First-principles data

Experimentally, Pd2Si (P-62m) has a volume of 13.94 Å³/atom (diffraction).
Task: estimate the PET-OMat-S (machine-learned potential) result for Pd2Si (Immm).
Answer: average volume per atom 14.4 A^3/atom

Q: What does r²SCAN0+SOC give for Li2Nb2Se3S (P3m1, #156)?
A: The average volume per atom is 17.3 A^3/atom.